Computed values

| formula | symmetry | system | lab value | theory | remark | result |
|---|---|---|---|---|---|---|
| SrN | C2/m | (110) surface, 9.0 Å film | - | optB88-vdW | - | DOS near EF (about ±0.2 eV) 0.705 states/eV per atom |
| NiAs-type MgTe | - | - | MgTe (F-43m): band gap = 3.5 eV (quoted in the Experimental column of Table 1) | revM11 | - | calculated largest gap near EF 6.188 eV; calculated electronic gap between occupied and empty levels 6.188 eV |
| Ca2Mg3Zn | P63/mmc, #194 | - | - | r2SCAN | - | lattice constant a 6.150 Å; lattice parameter c 9.411 Å; density 2.354 g/cm3; avg. NN distance rNN 3.093 Å; separation of the closest pair of atoms 2.927 Å |
| skutterudite IrP3 | Im-3, #204 | Pb on the P site (Pb_P), site fraction 1/24 | - | PBEsol | - | calculated electronic gap between occupied and empty levels 0.000 eV |
| MoRh3Al2 | P4/mmm, #123 | Fe on the Rh site (Fe_Rh) (13-fold site), site fraction 1/12 | - | r2SCAN | - | energy of substitution 1.31 eV |
| Mo5Ag2 | I4/mmm, #139 | - | - | HSE06 | - | formation energy from the elements 0.35 eV per atom |
| MnFe3CoPd2Ni | C2/m, #12 | - | - | PBEsol | - | density 9.410 g/cm3; avg. NN distance rNN 2.566 Å; lattice constant a 7.178 Å; unit-cell edge length b 7.338 Å; lattice parameter c 5.157 Å; β (conventional cell) 134.1 degrees |
| Rb3AuSn4 | Pmmn | (100) surface, 17.7 Å film | - | HSE06 | - | avg. NN distance rNN 3.085 Å; vertical distance between the film's topmost and bottommost nuclei 17.60 Å; separation of the closest pair of atoms 2.791 Å |
| 1T-CoSe2 | - | two-dimensional structure, thickness 1 layer | - | PET-OMat-S (machine-learned potential) | doubtful: it includes the strain energy of another functional's geometry | formation energy from the elements -0.26 eV per atom |
| chalcopyrite ZnSnP2 | I-42d | Zr substituting for Sn, 1 in 8 | ZnSnP2 (chalcopyrite, I-42d): band gap = 1.45 eV (300 K, direct, undoped) | HSEsol | - | calculated largest gap near EF 1.619 eV; calculated electronic gap between occupied and empty levels 1.619 eV |
| AgCu5 | Amm2, #38 | - | - | PBEsol | - | minimum optical phonon frequency ω_min at the Γ point (imaginary modes negative) 78.17 cm-1 |
| MgCd3S2Te2 | Cm, #8 | - | - | LDA | - | average volume per atom 28.0 Å3/atom |
| Sc3SiSe2 | Immm, #71 | (001)-oriented surface, t_film = 11.5 Å | - | r2SCAN | - | E_vac − EF 3.05 eV |
| KFeMo2O8 | P-3, #147 | neutral Fe antisite on the Mo site (Fe_Mo), 36 atoms per supercell | - | r2SCAN | - | total magnetic moment per cell 17 μB; largest local magnetic moment (spin contribution) 4.019 μB |
| MnCoPtZn | F-43m, #216 | neutral Zn monovacancy (V_Zn), 32 atoms per supercell | - | r2SCAN | - | average displacement of first-nearest-neighbor atoms away from the defect site -0.055 Å; max. displacement of host atoms 0.075 Å |
| MnCr2Se4 | Fd-3m, #227 | - | - | PBEsol | - | largest local magnetic moment (spin contribution) 3.969 μB |
| Ta2V3Mo | R-3m, #166 | Cr on the vanadium site (Cr_V), site fraction 1/12 | - | r2SCAN | - | energy of substitution 0.28 eV |
| HfPt2Cu | I4/mmm, #139 | (100)-oriented surface, t_film = 5.9 Å | - | r2SCAN | - | calculated Eg 0.00 eV |
| WMo | Amm2 | (010) surface, 8.9 Å film | - | r2SCAN | - | surface energy 3.30 J m⁻² |
| Na3Ba3SbBi2 | P31m, #157 | Rb on the Ba site (Rb_Ba), site fraction 1/9 | - | r2SCAN | - | calculated largest gap near EF 1.150 eV; calculated electronic gap between occupied and empty levels 0.000 eV |
| Mg2STe | I-42d, #122 | (110)-oriented surface, t_film = 6.4 Å | - | r2SCAN | - | surface energy 0.51 J m⁻² |
| scheelite-type ScVO4 | I41/a, #88 | Ta on the vanadium site (Ta_V), site fraction 1/8 | - | r2SCAN | - | energy of substitution -1.62 eV |
| Ca2MgS3 | Immm | (100) surface, 11.6 Å film | - | rMS-RPBEl | - | ionisation energy 4.50 eV |
| SrLaRh2N2 | P-4m2 | neutral Sr vacancy, 24-atom cell, from the pure elements | - | HSE06 | doubtful: it includes the strain energy of another functional's geometry | ΔEf 3.99 eV |
| RbFeO6I | P312, #149 | neutral native I interstitial (I_i), 27 atoms per supercell | - | LDA+U | doubtful: the moment doesn't fit the electron count, so bands are partly filled on this k-mesh | total magnetic moment per cell 12.02 μB; largest local magnetic moment (spin contribution) 3.619 μB |
| Cd2P3I | C2/c | (010) surface, 4.6 Å film | - | optB86b-vdW | - | ionisation energy 4.48 eV |
| Ti3VS8 | Immm, #71 | - | - | LDA | doubtful: it includes the strain energy of another functional's geometry | mixing enthalpy with respect to P42/mnm TiS2 and P42/mnm VS2 23.14 meV atom⁻¹ |
| Bi3Te4 | C2/m, #12 | - | - | rev-vdW-DF2 | - | DOS near EF (about ±0.4 eV) 0.444 states/eV per atom |
| MgSc2MoO6 | R3, #146 | - | - | B3LYP | - | calculated largest gap near EF 2.346 eV; largest local magnetic moment (spin contribution) 1.251 μB |
| AgMnSe2 | P-3m1, #164 | - | - | HSEsol | - | largest local magnetic moment (spin contribution) 4.368 μB |
| BaV2F6 | P-31m | (11-20) surface, 5.5 Å film | - | HSE06 | not the ground state | surface energy 0.58 J m⁻² |
| Zr5TiPt4Ni2 | Pm | - | - | PBEsol | - | average volume per atom 17.4 Å3/atom |